compound	symmetry	system	theory	volume [Å³/atom]	experiment
Ta$_3$NbW$_2$C$_3$	P3m1, no. 156	-	HISS	13.1	-
Cu$_2$CdSnSTe$_3$	Cm, no. 8	at 0.5 GPa	r2SCAN	27.5	-
Sr$_4$SbTe$_2$Cl	I4/mmm, no. 139	+1.2% biaxial strain in the (100) plane	r2SCAN	37.2	-
Nb$_4$Rh$_4$Sn$_3$Sb	P$\bar{4}$3m, no. 215	+0.5% biaxial strain in the (111) plane	r2SCAN	19.7	-
antifluorite K$_2$S	-	+3% uniaxial strain along [111]	WC	33.1	unstrained K2S (Fm-3m): volume = 33.65 Å³/atom (diffraction)
WRuNi$_2$	P4/mmm, no. 123	-	LDA	12.0	-
PdRu7Si4	I-42m	-	PET-OMat-S (machine-learned potential)	14.9	-
Eu$_{10}$MgCd	I4/mmm, no. 139	-	r2SCAN	38.6	-
Cs$_2$AgSbCl$_6$ double perovskite	Fm$\bar{3}$m, no. 225	-	PET-OMat-S (machine-learned potential)	31.8	volume = 30.32 Å³/atom (213 K, diffraction)
CaInAuAl	Cmc2$_1$, no. 36	-	r2SCAN	21.7	-
V3Pd4	P6/mmm	-	vdW-DF-cx	13.8	-
ZnGa2SeSTe2	P1	-3% biaxial strain in the (100) plane	PBEsol	24.9	-